Crystal  Space group  Case  Theory  Remark  Result  observed
NiPd$_5$Fe$_2$  I4/mmm  -  EAM (force field)  -  isotropic aggregate V$_S$ 2.289 km s⁻¹; Θ$_D$ (elastic) 320.8 K  -
Ca4IrO6  R-3c  -  sX-LDA  -  calculated widest band gap in the vicinity of the Fermi level 2.244 eV; calculated electronic gap between occupied and empty levels 1.094 eV; maximum site-projected spin moment 0.788 Bohr magnetons  ordered moment = 0.42 μB (for Ir, 4 K, neutron powder diffraction)
CrPtNi$_3$  C2/m  -  MACE-MPA-0 (machine-learned potential)  -  ΔH$_f$ -0.07 eV per atom  -
Cs$_2$UO$_2$Cl$_4$  C2/m  neutral U vacancy (VU), supercell size: 36 atoms, reference: pure elements  HSE06  doubtful: it includes the strain energy of another functional's geometry  ΔE$_f$ 17.41 eV  -
Sr$_3$Au$_4$Cu$_2$  C2/m  (001) facet, 8.4-Å-thick slab  PBEsol  -  work function 3.24 eV  -
Zr$_2$PtNi$_3$Si$_4$  P$\bar{4}$m2  neutral Zr vacancy (VZr), supercell size: 40 atoms, reference: pure elements  HSE06  doubtful: it includes the strain energy of another functional's geometry  ΔE$_f$ 4.19 eV  -
CrFe$_5$Ni$_6$  C2/m  (100) facet, 18.2-Å-thick slab  BEEF-vdW  doubtful  electronic density of states near the Fermi level (within about 0.2 eV) 0.851 states/eV per atom; spin polarisation of the electronic states near the Fermi level -34.81 %; maximum site-projected spin moment 2.727 Bohr magnetons  -
B$_4$N$_3$P  Amm2  neutral P vacancy (VP), 64-atom supercell  rMS-RPBEl  -  net spin magnetization integrated over the cell 0.999 Bohr magnetons; maximum site-projected spin moment 0.157 Bohr magnetons  -